LiBH4 in Pnma by SCAN -> lattice parameter a 7.145 Å, unit-cell edge length b 4.347 Å, c 6.542 Å
hcp Co in P6_3/mmc, No. 194 by BEEF-vdW -> net magnetic moment μ 1.66 Bohr magnetons per atom [measured: saturation moment per atom = 1.72 μB (bulk)]
Mg3Al2Si3O12 in Ia-3d by PBE+D3 (remark: without LO-TO splitting) -> highest Γ-point phonon frequency 1037 cm⁻¹
KNb3O8 in Cmcm, No. 63 by BLYP -> lattice parameter a 3.838 Å, unit-cell edge length b 21.931 Å, c 9.191 Å [measured: a = 3.799, b = 21.16, c = 8.903 Å (diffraction, on the paper's own axes)]
CsIO3 in R3m, No. 160 by AM05 -> atomic volume 21.1 Å3/atom [measured: volume = 20.37 Å³/atom (296 K, diffraction)]
chalcopyrite AgAlTe2 by SCAN -> atomic volume 30.2 Å3/atom [measured: volume = 29.31 Å³/atom (diffraction)]
alpha-CdSO4 by r2SCAN meta-GGA -> lattice parameter a 6.578 Å, unit-cell edge length b 4.712 Å, c 4.741 Å [measured: a = 6.558, b = 4.698, c = 4.719 Å (diffraction, on the paper's own axes)]
LaPd2As2 in I4/mmm by vdW-DF-cx -> longitudinal acoustic velocity (vL) 4.46 km s⁻¹, transverse sound velocity vt 2.19 km s⁻¹, characteristic Debye temperature Θ 273 K [measured: Debye temperature = 261 K (calorimetric, low-temperature specific heat)]
orthorhombic PdGe by revPBE+D3 -> formation energy from the elements -0.50 eV/atom
C15 YRh2 by DFT-LDA -> formation energy from the elements -0.75 eV/atom [measured: formation enthalpy = -196 kJ/mol (by direct-synthesis calorimetry)]
zinc-blende BeTe, on the r2SCAN structure by HLE17 -> calculated direct gap Eg^dir 4.39 eV [measured: smallest direct gap = 4.1 eV (zinc blende, 300 K, optical reflection)]
α-Li3BO3 by r²SCANh -> atomic volume 8.5 Å3/atom [measured: volume = 8.74 Å³/atom (diffraction)]
diamond cubic Si in Fd-3m by DFT-LDA -> lattice parameter a 5.402 Å [measured: a = 5.431 Å (α, cF8, 298 K)]
mullite-type BiMn2O5 by DFT (PBEsol) -> shear modulus of a randomly oriented polycrystal 74.3 GPa, Young's modulus (isotropic average) 193 GPa, Poisson's ratio of a randomly oriented polycrystal 0.296, elastic stiffness coefficient c11 183 GPa, elastic stiffness coefficient c12 113 GPa, elastic stiffness coefficient c13 102 GPa
TiCl4 in P2_1/c, No. 14 by B3LYP (remark: it relaxed far from the starting structure) -> calculated E_gap 5.33 eV
B20 FeGe in P213 by rev-vdW-DF2 -> atomic volume 12.4 Å3/atom [measured: volume = 12.89 Å³/atom (diffraction)]
PbVO2(SeO3)F in Pbca, on the r2SCAN structure by r²SCAN with its own U and V -> calculated E_gap 4.00 eV [measured: PbVO2(SeO3)F (orthorhombic): band gap = 2.69 eV]
Rb2CuCl4 in Cmce, No. 64 by RPBE -> atomic volume 34.2 Å3/atom [measured: volume = 28.70 Å³/atom (diffraction)]
CsTa3O6(SeO3)2 in P-3m1 by revPBE+D3 -> lattice parameter a 5.585 Å, c 10.723 Å [measured: a = 5.515, c = 10.571 Å (293 K, diffraction)]
C15 TaCo2 in Fd-3m by rVV10 -> lattice parameter a 6.763 Å [measured: a = 6.752 Å (C15)]
antifluorite Li2S in Fm-3m by B3LYP -> formation energy from the elements -1.60 eV/atom [measured: formation enthalpy = -440 kJ/mol (298 K, thermochemical tables)]
Cs2W3O9(TeO3) in P63 by vdW-DF3-opt2 -> formation energy from the elements -2.20 eV/atom
rock-salt CaTe in Fm-3m, No. 225 by vdW-DF3-opt2 -> lattice parameter a 6.322 Å [measured: a = 6.348 Å (rock-salt)]
ilmenite FeTiO3 in R-3 by optB86b-vdW, under hydrostatic pressure -> compression modulus 194 GPa [measured: bulk modulus = 177 GPa (ilmenite, K' fixed at 4, high-pressure X-ray diffraction)]